Simulation summary

HSE run on monoclinic Hf2TiPd2Ni2Sb4 in Pm (remark: doubtful: it includes the strain energy of another functional's geometry) finished: enthalpy of formation = -0.69 eV/atom
r²SCAN run on orthorhombic Ca4SeTe3 in Cmmm (remark: without LO-TO splitting) finished: maximum zone-center phonon frequency (no LO-TO splitting) = 242 cm⁻¹
r2SCANh run on LiNbFeSn in F-43m, +0.5% biaxial strain in the (001) plane finished: computed band gap = 1.31 eV
GGA-PBEsol run on cubic Cs2LiRhF6 in Fm-3m, constrained to the Rb2LiRhF6 lattice finished: strong optical absorption onset E_onset at 10 μm⁻¹ = 5.290 eV, reflectance at 589 nm = 9.313 %, index of refraction at 589 nm = 1.877, extinction coefficient at 589 nm = 0.042, index of refraction at 193 nm = 2.397, extinction coefficient at 193 nm = 1.459
mBEEF run on tetragonal Co3Ni2Si5 in P4/mmm finished: density of electronic states g(E) within roughly 0.2 eV on either side of the Fermi level = 0.322 states/eV per atom, spin polarization near the Fermi level = -32.19 %, largest local spin magnetic moment μ_spin = 0.911 μ_B
r2SCAN-L run on tetragonal Au5Si3 in P4/mmm (remark: doubtful: it includes the strain energy of another functional's geometry) finished: enthalpy of formation = 0.32 eV/atom
r²SCAN run on cubic Cs3InF6 in Fm-3m finished: V/N = 23.0 A^3/atom
r2SCAN+D4 run on orthorhombic C4H12Si in Pnma, at p = 6 GPa finished: m_e* = 0.61 m_e
MS2 run on trigonal SrBa2Te3 in P-3m1, constrained to the SrPb2Te3 lattice finished: m_e* = 0.31 m_e
LDA run on orthorhombic Ir3Rh3Al2 in Pmmm finished: computed band gap = 0.00 eV
LDA run on hexagonal Ni8AgAu3 in P-6m2 finished: net spin moment = 0.27 μ_B/atom
HSE12s run on tetragonal dinickel phosphide in I4/mcm finished: density of electronic states g(E) within roughly 0.4 eV on either side of the Fermi level = 0.384 states/eV per atom
DD-r2SCANH run on GaAlSe2 in P-6m2, -3% biaxial strain in the (0001) plane finished: computed band gap = 2.48 eV
DD-RSH-CAM run on orthorhombic lithium oxide in Pnma finished: computed minimum direct band gap = 9.502 eV
GGA-PBEsol run on orthorhombic IrCr2SbO8 in Cmmm, uniaxial strain ε = -0.75% along [001] finished: density of electronic states g(E) within roughly 0.4 eV on either side of the Fermi level = 0.274 states/eV per atom, spin polarization near the Fermi level = 78.73 %, largest local spin magnetic moment μ_spin = 2.300 μ_B, total energy per atom referenced to zero strain = 0.733 meV/atom, uniaxial stress σ (positive in tension) = -2.837 GPa
MACE-MPA-0 (machine-learned potential) run on rhombohedral SnBi2ZrO6 in R3, shear strain of +3% between the [0001] and [1-100] directions finished: total energy per atom referenced to zero strain = 0.755 meV/atom, shear stress = 0.508 GPa
rev-vdW-DF2 run on LaHBrI in P3m1 finished: computed minimum direct band gap = 3.100 eV
LDA run on 6H-ZnS in P63mc finished: V/N = 18.7 A^3/atom [measured: ZnS (16-layer polytype, P63mc): volume = 19.78 Å³/atom (diffraction)]
r²SCAN run on CoFeBi2O8 in Cmmm, at 1.5 GPa finished: density of electronic states g(E) within roughly 0.4 eV on either side of the Fermi level = 0.205 states/eV per atom, spin polarization near the Fermi level = -11.60 %, largest local spin magnetic moment μ_spin = 2.203 μ_B
MACE-MPA-0 (machine-learned potential) run on cubic Nb8AlCo3Mo4 in Pm-3m finished: V/N = 15.9 A^3/atom
HLE17 run on cubic NaYbF3 in Pm-3m finished: strong optical absorption onset E_onset at 10 μm⁻¹ = 8.324 eV, reflectance at 589 nm = 1.893 %, index of refraction at 589 nm = 1.319, extinction coefficient at 589 nm = 0.000, index of refraction at 193 nm = 1.391, extinction coefficient at 193 nm = 0.000
r²SCAN run on orthorhombic Pb2In2O5 in Immm finished: computed band gap = 1.08 eV
MVS run on rhombohedral LuGaB2O6 in R-3, (0001) plane strained biaxially by +3% finished: m_e* = 0.54 m_e
r2SCAN+rVV10 run on trigonal PtS2O6F2 in P-3 finished: computed band gap = 0.00 eV
r²SCAN run on BiGaTeO6 in P312 finished: m_e* = 0.49 m_e
GGA-PBEsol run on Ba2Mg2Sb3 in C2/m, +1% uniaxial strain along [001] (remark: doubtful: the gap is so narrow that the bands may be inverted) finished: hole effective mass (harmonic mean over directions) = 0.383 m_e
GGA-PBEsol run on trigonal Nb6C5N in P-31m finished: computed band gap = 0.00 eV
GGA-PBEsol run on rhombohedral Pb4SnS5 in R-3m finished: enthalpy of formation = -0.53 eV/atom
SevenNet-0 (machine-learned potential) run on tetragonal La2Y2Ge2O in I4/mmm finished: single-crystal elastic constant C44 = 10.62 GPa, Poisson's ratio from the Hill-averaged bulk and shear moduli = 0.382, longitudinal sound speed in the polycrystalline material = 4.114 km s⁻¹, aggregate shear-wave velocity V_S = 1.797 km s⁻¹, θ_D from elastic constants = 207.3 K
MACE-MPA-0 (machine-learned potential) run on monoclinic InGa2NAsP in Pm, Pm ordering, 67% unlike pairs finished: V/N = 20.0 A^3/atom
GGA-PBEsol run on rhombohedral BaOsF6 in R-3 finished: V/N = 14.3 A^3/atom
LDA run on tetragonal HfAu2 in I4/mmm, at p = 6 GPa finished: density of electronic states g(E) within roughly 0.2 eV on either side of the Fermi level = 0.478 states/eV per atom, average Fermi velocity = 3.013 10⁵ m/s